DFT results

We ran SevenNet-l3i5 (machine-learned potential) on cubic Ag₂NaSb [Fm-3m] and found that its cell volume per atom is 21.5 Å3/atom.
We ran GGA-PBEsol on tetragonal Mo₂O₈PbSr [I-4] and found that its cell volume per atom is 14.6 Å3/atom.
We ran PET-MAD-S 1.6 (machine-learned potential) on RuCu2Al [P-3m1] and found that its cell volume per atom is 12.9 Å3/atom.
Experimentally, unstrained ScN (Fm-3m) has a volume of 11.46 Å³/atom (diffraction). When rock-salt ScN [Fm-3m] (+0.8% uniaxial strain along [110]) is calculated with PET-MAD-S 1.6 (machine-learned potential), the cell volume per atom is 11.3 Å3/atom.
Experiment gives BrNa (Fm-3m) at ambient pressure a volume of 26.65 Å³/atom (305 K, diffraction). When rock salt BrNa (at 0.5 GPa) is calculated with PBEsol+D3(BJ), the cell volume per atom is 24.1 Å3/atom.
When trigonal AlAsGa₂P₂ [P3m1] is calculated with GFN1-xTB (tight binding), the cell volume per atom is 22.3 Å3/atom.
As measured, AuAgCd2 (Fm-3m) has a volume of 18.35 Å³/atom (diffraction). When AuAgCd2 [Fm-3m] is calculated with r2SCAN+rVV10, the cell volume per atom is 18.5 Å3/atom.
In experiments on HgK2O2 (I4/mmm), the volume is 21.47 Å³/atom (diffraction). When tetragonal HgK₂O₂ [I4/mmm] is calculated with PET-OMAD-S (machine-learned potential), the cell volume per atom is 21.0 Å3/atom.
Measurements on Na2Se (Fm-3m) find a volume of 26.31 Å³/atom (diffraction). We ran GGA-PBE on antifluorite Na2Se [Fm-3m] and found that its cell volume per atom is 26.8 Å3/atom.
Experimentally, NTa (P-62m) at ambient pressure has a volume of 11.34 Å³/atom (diffraction). We ran GGA-PBEsol on hexagonal NTa [P-62m] (at 9 GPa) and found that its cell volume per atom is 10.9 Å3/atom.
In experiments on unstrained AuIn2 (Fm-3m), the volume is 22.91 Å³/atom (diffraction). We ran PET-MAD-S 1.6 (machine-learned potential) on blue gold (AuIn₂) (+1% uniaxial strain along [110]) and found that its cell volume per atom is 23.7 Å3/atom.
When B2NP [P3m1] (at 1.5 GPa) is calculated with PET-OMat-S (machine-learned potential), the cell volume per atom is 8.7 Å3/atom.
When CaNi2Ge2 [I4/mmm] is calculated with DFT-LDA, the cell volume per atom is 15.6 Å3/atom.
Measurements on BaMg2Sb2 (P-3m1) find a volume of 31.92 Å³/atom (diffraction). When BaMg2Sb2 [C2/m] is calculated with GGA-PBEsol, the cell volume per atom is 31.6 Å3/atom.
Measurements on AuLu (Pm-3m) find a volume of 21.35 Å³/atom (diffraction). We ran GGA-PBE on CsCl-type AuLu and found that its cell volume per atom is 22.1 Å3/atom.
When Ba2MoWO8 [I-4] is calculated with DFT-LDA, the cell volume per atom is 15.8 Å3/atom.